crystal & symmetry & system & functional & remark & calculated band gap [eV] & experiment \\
\hline
Au$_{2}$Rb$_{2}$S$_{3}$Se & Amm2 & - & HSE06 & - & 2.0 & - \\
AlAu$_{2}$Ti & P6$_{3}$/mmc & - & HSE06 & - & 0.0 & - \\
LaTaN2Te & P4mm & - & MS2 & doubtful: the gap is so narrow that the bands may be crossed or inverted & 0.1 & - \\
Mo2CuNi & Pmm2 & on the lattice of Mo2IrNi & HSE06 & - & 0.0 & - \\
CSi$_{5}$ & Imm2 & - & r²SCAN & - & 0.0 & - \\
CuGe2As3 & Cm & - & HSE06 & - & 0.0 & - \\
Re$_{2}$STe$_{3}$ & P$\bar{3}$m1 & - & r²SCAN & - & 0.0 & - \\
CsCl-type RuSi & - & strained +3.38% in shear between [110] and [001] & PBEsol & - & 0.0 & unstrained RuSi (P213): band gap = 0.26 eV (electrical transport) \\